Computed values

TiPtSn (space group F-43m), on the lattice of TiPtGe; DFT (PBE) (remark: without LO-TO splitting); ω_max(Γ): 263 cm-1
ordered GaSe0.5S0.5 (space group P-6m2), -1.5% biaxial strain parallel to (0001); DFT-LDA; mean atomic volume: 21.8 Å3/atom
VSSe, sheet; PW91; total magnetic moment per atom: 0.33 Bohr magnetons per atom
ordered In0.5Ga0.5P0.5As0.5 (space group P3m1), -1.6% biaxial strain parallel to (0001); HSE03; theoretical bandgap energy: 0.55 eV
CoMoSi (space group F-43m), in the unit cell of HfCoSi; revPBE; total magnetic moment per atom: 0.27 Bohr magnetons per atom
HgCs2GeBr6 (space group P4/mmm), -3% biaxial strain in (001), no Poisson relaxation; DFT (PBEsol); average DOS within approximately ±0.4 eV of the Fermi level: 0.072 states/eV per atom; elastic strain energy: 14.86 meV per atom; ⟨σ_∥⟩ (tension positive): -2.567 GPa
Li2ZnSnS4 (space group I-4); DFT (PBE); theoretical direct band gap: 2.138 eV [measured: Li2ZnSnS4 (Pc): band gap 2.87 eV (powder, diffuse reflectance)]
GeSb2Te4, sheet; r2SCAN+rVV10 (remark: doubtful: it includes the strain energy of another functional's geometry); formation energy: -0.05 eV atom⁻¹
W2CGe (space group P6_3/mmc); DFT (PBEsol); lowest zone-center optical phonon frequency (negative if imaginary): 54.89 cm-1
PdTiGe (space group P4/nmm); TPSS; average DOS within approximately ±0.2 eV of the Fermi level: 0.804 states/eV per atom
FeCo2Te4 (space group C2/m); revPBE; average DOS within approximately ±0.2 eV of the Fermi level: 0.732 states/eV per atom; spin polarization near the Fermi level: -21.38 %; largest on-site spin moment: 1.555 μB
CoFe7 (space group C2/m), ε_[001] = +1.5%, uniaxial; DFT (PBE); d_max from Co to its first coordination shell: 2.499 angstrom; average strain perpendicular to the loading direction: -0.374 %
CuAl (space group P4/mmm); DFT (PBEsol); bulk modulus B: 125 GPa
W3Ta3N4 (space group P4mm), ε_[110] = -0.5%, uniaxial; MACE-MPA-0 (machine-learned potential); elastic strain energy: 0.414 meV per atom; σ (uniaxial, tension positive): -2.245 GPa
PdRuGe (space group P4/nmm); PET-OMat-S (machine-learned potential) (remark: without LO-TO splitting); ω_max(Γ): 269 cm-1
CoSb2Te4, free-standing 2D crystal, biaxial in-plane strain ε = -0.75%; DFT (PBE); average nearest-neighbour interatomic distance: 2.840 angstrom; separation of the outermost nuclei along the surface normal: 10.54 angstrom; minimum first-shell coordination distance d_min of Sb: 2.960 angstrom; d_max from Sb to its first coordination shell: 3.230 angstrom
Au; r2SCAN meta-GGA; average DOS within approximately ±0.2 eV of the Fermi level: 0.272 states/eV per atom; average v_F: 14.16 10⁵ m/s; G_Hill: 18.38 GPa; polycrystalline Young's modulus (Hill): 53.06 GPa; elastic constant C11: 170.4 GPa; elastic constant C12: 148.7 GPa [measured: shear modulus 27.8 GPa (298 K), Young's modulus 78 GPa (isotropic), C11 192.3 GPa (fcc, 298 K), C12 157 GPa (fcc, single crystal, 298 K)]
TiO2 (space group P3221); DFT (PBEsol); mass per unit volume: 2.244 g cm⁻³; average nearest-neighbour interatomic distance: 1.808 angstrom; unit cell dimension a: 5.712 angstrom; lattice parameter c: 6.273 angstrom; mean distance between the titanium site and the 4 closest atoms: 1.808 angstrom [measured: TiO2 (rutile, P42/mnm): density 4.2 g/cm³ (specific gravity)]
Pb4C3Ge (space group Amm2); DFT (PBEsol); mean atomic volume: 21.4 Å3/atom
InSc3YN5 (space group R3m), +3.6% biaxial strain parallel to (0001); SevenNet-0 (machine-learned potential); elastic strain energy: 33.60 meV per atom; ⟨σ_∥⟩ (tension positive): 11.62 GPa
Ga2Ag2TaSc (space group Pmc2_1); r2SCAN meta-GGA; average DOS within approximately ±0.4 eV of the Fermi level: 0.366 states/eV per atom
Mg2HgSeTe2 (space group P3m1), -1.2% biaxial strain parallel to (0001); GW (G0W0@PBE); theoretical bandgap energy: 0.89 eV
TaC (space group P6_3/mmc); r2SCAN meta-GGA; mass per unit volume: 12.30 g cm⁻³; average nearest-neighbour interatomic distance: 2.132 angstrom; unit cell dimension a: 3.692 angstrom; lattice parameter c: 4.415 angstrom; minimum pair distance r_min around Ta sites: 2.132 angstrom [measured: TaC (NaCl type, Fm-3m): density 14.5 g/cm³ (X-ray density)]
ordered Ta0.25Nb0.75O2 (space group P2/m); PBE+D3(BJ); mass per unit volume: 6.696 g cm⁻³; average nearest-neighbour interatomic distance: 2.040 angstrom; unit cell dimension a: 5.451 angstrom; cell length b: 2.979 angstrom; lattice parameter c: 9.208 angstrom; cell angle beta (conventional cell): 102.9 deg
HgAu5SbO6 (space group P-31c); r2SCAN0 (remark: doubtful: the step to a band edge, which was taken from another method's bands, may not hold here); theoretical direct band gap: 0.650 eV
AlB2-type CrB2; RPBE (remark: doubtful: it includes the strain energy of another functional's geometry); formation energy: -0.30 eV atom⁻¹ [measured: formation enthalpy -31 kcal/mol, or -0.448 eV/atom (C32, hexagonal)]
LiMnF3 (space group P6322); DFT (PBE) (remark: not the ground state); largest on-site spin moment: 4.591 μB; energy difference ΔE with respect to the Pccn phase: 6.67 meV per atom
SnCd2MgO4 (space group Amm2); PBE+D3(BJ); hole conductivity effective mass (directional harmonic mean): 0.654 m₀
HfSSe, sheet, +0.5% biaxial strain in its plane; r2SCAN meta-GGA; elastic strain energy: 0.518 meV per atom; average in-plane stress (tensile positive): 0.482 N/m
PbCsBrCl2 perovskite (space group P4/mmm), ε_[001] = +0.75%, uniaxial; PET-MAD-S 1.6 (machine-learned potential); elastic strain energy: 0.300 meV per atom; σ (uniaxial, tension positive): 0.343 GPa
AlH3 (space group Pnnm); vdW-DF; mean atomic volume: 10.1 Å3/atom [measured: volume 9.52 Å³/atom (293 K, diffraction)]
ordered LiTa0.5Nb0.5O3 (space group P4mm); DFT (PBE); bulk modulus B: 118 GPa